{"compound": "Sc3Ti4WN8", "space_group": "R-3m", "system": "no spin", "method": "r2SCAN", "energy of formation [eV per atom]": -1.80}
{"compound": "Y2WC2Se2", "space_group": "I4/mmm", "method": "r2SCAN", "energy of formation [eV per atom]": -0.90}
{"compound": "CaGeO3 perovskite", "space_group": "Pnma, No. 62", "method": "PBEsol", "energy of formation [eV per atom]": -2.35, "measured": "CaGeO3 (P-1): formation enthalpy = -1280 kJ/mol (298 K, thermochemical tables)"}
{"compound": "Ga11N11HF", "space_group": "Pmn21, No. 31", "method": "HSE06+D3", "energy of formation [eV per atom]": -0.76}
{"compound": "TlAgUS3", "space_group": "Cmcm, No. 63", "method": "r²SCAN+rVV10", "energy of formation [eV per atom]": -1.08}
{"compound": "SrSn3Sb4", "space_group": "Pnma, No. 62", "method": "r²SCAN+rVV10", "energy of formation [eV per atom]": -0.34}
{"compound": "Ag3Al2Si3BO12", "space_group": "C2, No. 5", "method": "HSE06", "energy of formation [eV per atom]": -2.31}
{"compound": "GdAg7NbV7O8F32", "space_group": "P1, No. 1", "method": "r²SCANh", "energy of formation [eV per atom]": -2.68}
{"compound": "LaNi2Si2", "space_group": "I4/mmm", "method": "r2SCAN", "energy of formation [eV per atom]": -0.78}
{"compound": "BaSrPt2O6", "space_group": "P21/c", "method": "r2SCAN", "energy of formation [eV per atom]": -1.72}
{"compound": "Li3BaCaPN4", "space_group": "P-1, No. 2", "method": "r2SCAN", "energy of formation [eV per atom]": -1.00}
{"compound": "InWMoO4", "space_group": "P1, No. 1", "method": "r2SCAN", "energy of formation [eV per atom]": -1.70}
{"compound": "Si2C", "space_group": "I-42d, No. 122", "method": "r2SCAN", "energy of formation [eV per atom]": 0.07}
{"compound": "La5ON4", "space_group": "I4/m, No. 87", "method": "r²SCAN+rVV10", "energy of formation [eV per atom]": -1.96}
{"compound": "Ti3NbIn2N2", "space_group": "P3m1, No. 156", "method": "r2SCAN", "energy of formation [eV per atom]": -1.09}
{"compound": "MgGa2Se4", "space_group": "P2/m, No. 10", "method": "rev-vdW-DF2", "energy of formation [eV per atom]": -0.73}
{"compound": "Ag2FeSnSe4", "space_group": "Pmn21, No. 31", "method": "r²SCAN+rVV10", "energy of formation [eV per atom]": -0.28, "measured": "Ag2FeSnSe4 (phase not stated): formation enthalpy = -251.8 kJ/mol (298 K, first of two phase regions, EMF of galvanic cells)"}
{"compound": "YCoSn2", "space_group": "P21/m, No. 11", "method": "r2SCAN", "energy of formation [eV per atom]": -0.39}
{"compound": "Hf2GaGe2Te", "space_group": "Cmcm, No. 63", "method": "r²SCAN+rVV10", "energy of formation [eV per atom]": -0.64}
{"compound": "Ni7OsO8", "space_group": "Fmm2, No. 42", "method": "r²SCAN+U", "energy of formation [eV per atom]": -0.94}
{"compound": "KMg2V4Si8O24", "space_group": "P2", "method": "r2SCAN", "energy of formation [eV per atom]": -2.88}
{"compound": "Ca2Sn5Te8", "space_group": "P4/mmm, No. 123", "method": "r2SCAN", "energy of formation [eV per atom]": -0.61}
{"compound": "Zn12As7Te2", "space_group": "P1, No. 1", "method": "r2SCAN", "energy of formation [eV per atom]": -0.26}
{"compound": "SrMo2Si2C", "space_group": "P4/mmm, No. 123", "method": "r2SCAN", "energy of formation [eV per atom]": -0.31}
{"compound": "NiSi2", "space_group": "Fm-3m", "method": "r2SCAN", "energy of formation [eV per atom]": -0.35, "measured": "formation enthalpy = -92.9 kJ/mol, or -0.321 eV/atom (298 K)"}
{"compound": "Ge31As12", "space_group": "R32", "method": "r2SCAN", "energy of formation [eV per atom]": 0.03}
{"compound": "Mg2HfSn3I14", "space_group": "P1, No. 1", "method": "HSE06", "energy of formation [eV per atom]": -0.85}
{"compound": "Li2CoRuSb2", "space_group": "P-4m2", "method": "PBEsol", "energy of formation [eV per atom]": -0.32}
{"compound": "PtTi15O32", "space_group": "C2, No. 5", "method": "r2SCAN", "energy of formation [eV per atom]": -3.14}
{"compound": "TlCuZn14S16", "space_group": "P3m1, No. 156", "method": "r²SCANh", "energy of formation [eV per atom]": -0.92}
{"compound": "CeNiGa", "space_group": "Pnma, No. 62", "method": "r2SCAN", "energy of formation [eV per atom]": -0.58}
{"compound": "BaRuIrB2", "space_group": "I-4m2, No. 119", "method": "r2SCAN", "energy of formation [eV per atom]": -0.51}